Simulation summary

Crystal & Symmetry & Case & Functional & Remark & Result & lab value \\
\hline
SrAgO2 & C2/m & under uniaxial strain of +2.4% in the [001] direction & HSE06 hybrid DFT & - & calculated Eg^dir 1.710 eV & - \\
Sr2LaNbO6 & R-3 & - & mBEEF & - & calculated Eg^dir 4.038 eV & - \\
ZnAu2F8 & C2/m & - & rVV10 & - & calculated Eg^dir 1.387 eV & - \\
ordered CdS0.5Se0.5 & P-4m2 & +4.5% isotropic strain within the (110) plane & HSE06 hybrid DFT & - & calculated Eg^dir 1.496 eV & - \\
GaAlBP3 & P3m1 & +1.5% biaxial strain in the (0001) plane, other dimensions held & DSH & - & calculated Eg^dir 1.750 eV & - \\
InGaO3 & R3c & -0.75% isotropic strain within the (0001) plane & PBE0 & - & calculated Eg^dir 4.279 eV & unstrained InGaO3 (β-Ga2O3 type, C2/m): band gap 3.3 eV (approximate) \\
3R-WS2 & R3m & - & HSE06+D3 & - & calculated Eg^dir 2.428 eV & smallest direct gap 2.06 eV (3R, 77 K, A exciton transition energy, exciton binding not added) \\
α-GaN & - & +2% isotropic strain within the (10-10) plane & HSE06 hybrid DFT & - & calculated Eg^dir 2.829 eV & unstrained GaN (wurtzite, P63mc): band gap 3.4 eV (optical) \\
Li2ZnSnTe4 & I-42m & - & r2SCAN50 & - & calculated Eg^dir 3.464 eV & - \\
27R-SiC & - & under uniaxial strain of +2% in the [0001] direction, other dimensions fixed & GFN1-xTB (tight binding) & - & calculated Eg^dir 3.031 eV & unstrained SiC (3C, F-43m): smallest direct gap 6.0 eV (298 K) \\
BaCN2 & R-3m & -1% isotropic strain within the (0001) plane & r2SCAN meta-GGA & - & calculated Eg^dir 4.204 eV & - \\
BaZnO2 & P3_121 & - & BEEF-vdW & - & calculated Eg^dir 2.439 eV & - \\
LiAg4F5 & I4/m & - & HSE06 hybrid DFT & doubtful: this method may have relaxed the cell to another structure than the given one & calculated Eg^dir 2.273 eV & - \\
LaYTl2Te3S & Pm & - & RS-DDH & - & calculated Eg^dir 1.925 eV & - \\
In2S3 & Imm2 & - & HSE12 & - & calculated Eg^dir 2.277 eV & In2S3 (β, I41/amd): smallest direct gap 2.03 eV (300 K, optical) \\
K2HgSnSe4 & I-42m & +3% (001) biaxial strain, out-of-plane dimension fixed & HSE06 hybrid DFT & - & calculated Eg^dir 2.440 eV; strain energy Es 6.834 meV/atom; mean biaxial stress (tension positive) 1.140 GPa & - \\
BaCa2S3 & P-3m1 & - & DFT (PBEsol) & - & calculated Eg^dir 2.408 eV & - \\
YInAl2N4 & I-4 & +1.5% isotropic strain within the (001) plane & B3PW91 & - & calculated Eg^dir 3.592 eV; strain energy Es 2.289 meV/atom; mean biaxial stress (tension positive) 1.821 GPa & - \\
SrMg2H6 & P-31m & -1.5% isotropic strain within the (11-20) plane & vdW-DF-C09 & - & calculated Eg^dir 3.010 eV & - \\
ZrPtSSe3 & Pm & - & r2SCAN+D3(BJ) & - & calculated Eg^dir 0.707 eV & - \\
BaO3 & Aea2 & at 7.5 GPa & r2SCAN+D3(BJ) & - & calculated Eg^dir 3.433 eV & - \\
BClBrI & P2_1/m & 3 GPa & RS-DDH & - & calculated Eg^dir 5.084 eV & - \\
TaVPd2Al2 & P-4m2 & - & r2SCAN meta-GGA & doubtful: the gap is so narrow that the bands may be crossed or inverted & calculated Eg^dir 0.035 eV & - \\
LaHfSbO6 & P312 & - & r2SCAN meta-GGA & - & calculated Eg^dir 4.150 eV & - \\
rock-salt MgO & - & under uniaxial strain of +2% in the [001] direction, other dimensions fixed & CAM-B3LYP & - & calculated Eg^dir 9.704 eV & unstrained MgO (rock-salt, Fm-3m): band gap 7.8 eV (approximate) \\
YFBr2 & P6_3/mmc & - & B3PW91 & - & calculated Eg^dir 5.454 eV & - \\
Ga2Al4N3As3 & Cm & under uniaxial strain of +1.6% in the [100] direction, other dimensions fixed & HSE06 hybrid DFT & doubtful: this method may have relaxed the cell to another structure than the given one & calculated Eg^dir 0.553 eV; strain energy Es -1.655 meV/atom; uniaxial normal stress (compression negative) -3.571 GPa & - \\
Be3Zn2Se5 & R3m & lattice fixed to that of Be3Zn2S5 & r2SCAN meta-GGA & - & calculated Eg^dir 3.477 eV & - \\
Sr2PbSnO6 & P2_1/c & - & HSE12 & - & calculated Eg^dir 2.744 eV & - \\
LaMoN3 & Ama2 & - & BLYP & - & calculated Eg^dir 1.020 eV & - \\
ordered In0.5Al0.5P0.25As0.75 & P3m1 & - & HSE06 hybrid DFT & - & calculated Eg^dir 1.561 eV & - \\
ordered NaMg0.5Cd0.5As & P-4m2 & - & HSEsol & - & calculated Eg^dir 0.969 eV & - \\